hexagonal Pd₆Ge₂Si in P6̄, (0001) biaxial strain, ε∥ = +1.5%, ε⊥ = 0 by r2SCAN meta-GGA → density of states within about 0.2 eV of the Fermi level 0.216 states/eV per atom
rhombohedral Cd₅S₃Se₂ in R3m, +1.5% [0001] uniaxial strain, lateral dimensions fixed by GGA-PBEsol → hole mass (harmonic mean over directions) 0.234 m_e, energy relative to the unstrained cell 1.278 meV/atom, uniaxial stress, positive in tension 1.345 GPa
orthorhombic RuCo₂PdSi₈ in Pmmm, pressurized to 8 GPa by GGA-PBEsol → longest distance from Si to its first shell of neighbours 2.654 Å, change in volume -4.210 %
cubic Na₂PtH₆ in Fm3̄m by GLLB-SC → calculated smallest direct gap 6.660 eV
orthorhombic Sn₃Ge₃Si₄ in Imm2 by GGA-PBE → formation energy 0.1 eV/atom
hexagonal K₃Sb, pressurized to 3 GPa by GLLB-SC → calculated band gap 2.7 eV [observed: K3Sb (α, P63/mmc) at ambient pressure: band gap 1.1 eV]
trigonal Nb₂SSe₂Te in P3m1 by optB88-vdW → density of states within about 0.2 eV of the Fermi level 1.026 states/eV per atom
stibiocolumbite (SbNbO₄) by r2SCAN meta-GGA → volume 14 Å³/atom [observed: volume 13.47 Å³/atom (diffraction)]
α-Li₃N, (0001) biaxial strain, ε∥ = +1%, ε⊥ = 0 by GW (G0W0 from PBEsol) → calculated band gap 1.8 eV [observed: unstrained Li3N (hexagonal alpha-Li3N, P6/mmm): band gap 2.18 eV (single crystal, optical measurement)]
CsMnSb in P4/nmm by GGA-PBE → calculated smallest direct gap 0.920 eV
ScAlO3 in R3c by r2SCAN+D3(BJ)-ATM → lowest optical phonon at the zone centre (negative if imaginary) 243.4 cm⁻¹
trigonal Mg₂AsCl in P3m1, (0001) plane strained biaxially by +1.2% by PBE+D3(BJ) → lowest optical phonon at the zone centre (negative if imaginary) 91.22 cm⁻¹
monoclinic Si₂GeO₆ in C2 by GGA-PBEsol → density 3.170 g/cm³, mean distance to the nearest neighbour 1.639 Å, lattice constant a 8.664 Å, lattice constant b 4.932 Å, lattice constant c 5.511 Å, β of the conventional cell 90.66 °
trigonal HfZr₂C₂N in P3m1 by PET-OMAD-S (machine-learned potential) → shear modulus (Hill average) 158.7 GPa, Young's modulus (Hill average) 387.0 GPa, elastic constant C11 433.5 GPa, elastic constant C12 120.2 GPa, elastic constant C13 138.4 GPa, elastic constant C33 406.8 GPa
CdSn3S4 in R-3m, +1.5% uniaxial strain along [0001] by GGA-PBE → energy relative to the unstrained cell 0.904 meV/atom, uniaxial stress, positive in tension 0.853 GPa
cubic SrI₂ in Fm3̄m by GGA-PBE → volume 44 Å³/atom [observed: SrI2 (Pbca): volume 41.45 Å³/atom (diffraction)]
Sn2OF2 in C2/m by GW (G0W0 from PBE) → calculated smallest direct gap 3.602 eV
monoclinic W₄S₅Se₃ in Cm, ordering with Cm symmetry, 35% of pairs unlike by r2SCAN+D3(BJ) → volume 19 Å³/atom
trigonal Hg₂SSe in P3m1, (0001) biaxial strain, ε∥ = -2.25%, ε⊥ = 0 by PET-OMat-S (machine-learned potential) → energy relative to the unstrained cell 9.573 meV/atom, mean in-plane stress, positive in tension -2.484 GPa
orthorhombic ZrGeO₄ in Pmn2₁ by MACE-MPA-0+D3(BJ) (machine-learned potential) → formation energy -2.6 eV/atom
rocksalt GaN by PET-OMat-S (machine-learned potential) (remark: without LO-TO splitting) → highest zone-center phonon 205 cm-1 [observed: GaN (F-43m): highest zone-centre phonon 552 cm⁻¹]
trigonal MgCdZn₂O₄ in P3m1, ordering with P3m1 symmetry, 40% of pairs unlike by MACE-MPA-0 (machine-learned potential) → energy relative to the P3m1 order with 20% unlike pairs -3.666 meV/atom
rhombohedral AgHF₂ in R3̄m by SevenNet-0 (machine-learned potential) → elastic constant C44 3.51 GPa, Poisson's ratio (Hill average) 0.453, longitudinal speed of sound in a polycrystal 3.110 km/s, transverse speed of sound in a polycrystal 0.912 km/s, elastic Debye temperature 127.0 K
hexagonal ZrSiC₂ in P6₃mc by GGA-PBE → hole mass (harmonic mean over directions) 0.691 m_e